Calculated properties

crystal & symmetry & theory & remark & result & measured \\
\hline
Mn2SiSe4 & Cmmm & r2SCAN+rVV10 & - & mean density of states in a window of roughly ±0.2 eV centred on E$_{F}$ 0.074 states/eV per atom; largest atomic spin magnetic moment 4.350 μ_B & - \\
Hf$_{2}$BTe & R-3m & HSE12s & - & atomic volume 19 Å³ per atom & - \\
TiTa$_{2}$W$_{3}$ & Amm2 & PET-MAD-S 1.6 (machine-learned potential) & - & ΔE$_{f}$ -0.1 eV atom⁻¹ & - \\
Sn$_{3}$PbSi$_{2}$ & Imm2 & SG4 & - & mean density of states in a window of roughly ±0.2 eV centred on E$_{F}$ 0.083 states/eV per atom & - \\
RuCu$_{3}$ & Pmmm & PBEsol & - & VRH Poisson's ratio 0.355; aggregate compressional wave velocity V$_{P}$ 5.324 km/s; polycrystalline shear wave velocity 2.523 km/s; Debye temperature (elastic) 369.4 K & - \\
Be2Zn5S4Se3 & R3m & r2SCAN & without LO-TO splitting & highest phonon wavenumber at q = 0 (without LO–TO splitting) 601 cm⁻¹ & - \\
CuAg$_{2}$Al & I4/mmm & LDA & - & atomic volume 14 Å³ per atom & - \\
cubic Y2O3 & Ia-3 & PBEsol & without LO-TO splitting & highest phonon wavenumber at q = 0 (without LO–TO splitting) 584 cm⁻¹ & highest zone-centre phonon = 592 cm⁻¹ (powder, Raman) \\
MgAl$_{2}$Se$_{4}$ & P-42m & r2SCAN+D4 & doubtful & direction-averaged hole mass m$_{h}$ (harmonic mean) 0.868 m_0 & - \\
LaYAuPd & F-43m & PBEsol & - & mean density of states in a window of roughly ±0.2 eV centred on E$_{F}$ 0.813 states/eV per atom; mean Fermi velocity ⟨v$_{F}$⟩ 4.519 10⁵ m/s; modulus of rigidity (Hill average) 14.99 GPa; Young's modulus E in the Hill approximation 42.47 GPa; C$_{11}$ 109.9 GPa; C$_{12}$ 72.82 GPa & - \\
MgW$_{2}$Si$_{2}$ & P4/mbm & SOGGA & - & atomic volume 14 Å³ per atom & - \\
TiWTaC3 & Imm2 & HSE06 & - & mean density of states in a window of roughly ±0.2 eV centred on E$_{F}$ 0.279 states/eV per atom & - \\